| compound | space group | case | method | remark | result | experimental value |
|---|---|---|---|---|---|---|
| scandium(III) sulfide | - | Bi on the S site (3-fold site) in a sheet, substituted fraction x = 1/21 | SevenNet-l3i5 (machine-learned potential) | - | substitution energy E_sub 2.9 eV | - |
| ZrTi3N4 | I4/mmm | (100) surface, 6.5 Å film | PBEsol | - | surface energy σ 1.4 J/m^2 | - |
| beta-Al2TiO5 | Cmcm | Cr substituting for Al, 25% Cr | r2SCAN+rVV10 | - | total spin moment ms of the cell 3 Bohr magnetons; largest atomic spin magnetic moment 2.457 Bohr magnetons | - |
| Si6 Ti1 V2 | C222 | Nb on the vanadium site, substituted fraction x = 1/8 | PBEsol | - | substitution energy E_sub -0.1 eV | - |
| Fe1 Nb1 Se2 | P2_1/c | Ru on the Fe site, substituted fraction x = 1/8 | rVV10 | - | cell length a 7.647 Å; b 6.160 Å; length of lattice vector c 7.929 Å; average nearest-neighbor distance at the 9-coordinate dopant site 2.647 Å; volume change per atom 0.865 % | - |
| Bi1 Ti6 Zn1 | Pm-3 | Pb on the Bi site, substituted fraction x = 1/4 | HSE06 | - | substitution energy E_sub 0.2 eV | - |
| Cd3 Ga4 In1 Zn4 | I4mm | - | HSE06 | doubtful: it includes the strain energy of another functional's geometry | formation energy per atom 0.1 eV/atom | - |
| Ba1 Pd1 Sb2 | Cmcm | - | r2SCAN | - | cell length a 4.946 Å; b 18.64 Å; length of lattice vector c 4.941 Å; calculated density 7.103 g/cm3; nearest-neighbor distance averaged over all atoms 2.933 Å; min. internuclear distance 2.687 Å | a = 4.877, b = 18.583, c = 4.889 Å (X-ray diffraction, on the paper's own axes) |
| SrIn8 | I4/mmm | (100) surface, 14.7 Å film | r2SCAN+D4 | doubtful: it includes the strain energy of another functional's geometry | surface energy σ 0.5 J/m^2 | - |
| Ge1 Zr2 | P4/nmm | (001) slab, 7.7 Å thin film | HSE06 | doubtful: it includes the strain energy of another functional's geometry | surface energy σ 1.8 J/m^2 | - |
| Co2 Mn1 Ni2 Pt4 | Immm | - | r2SCAN+rVV10 | - | total magnetic moment per atom 1.1 μ_B/atom | - |
| Pd2 Ta1 | I4/mmm | (001) slab, 8.4 Å thin film | r2SCAN | - | nearest-neighbor distance averaged over all atoms 2.724 Å; geometric slab thickness excluding atomic radii 6.859 Å; min. internuclear distance 2.722 Å | - |
| silica | P2_1/c | (001) slab, 4.1 Å thin film | HSE06 | - | calculated energy gap 7.4 eV | bulk SiO2 (phase not stated): band gap = 9.0 eV (300 K) |
| Ag1 Au1 Sc1 Y1 | P4mm | - | PBEsol | - | calculated energy gap 0.0 eV | - |
| Sc3 Si2 Zn4 | P-62m | (10-10) slab, 11.1 Å thin film | LDA | - | E_vac − EF 3.2 eV | - |
| C3 O1 Sc8 | R-3m | Ti on the Sc site (next to 3 C), substituted fraction x = 1/16 | PBEsol+DMFT | - | maximum dynamically screened moment of a d shell in the paramagnetic state 0.122 Bohr magnetons; maximum short-time (τ = 0) d-shell moment 1.543 Bohr magnetons | - |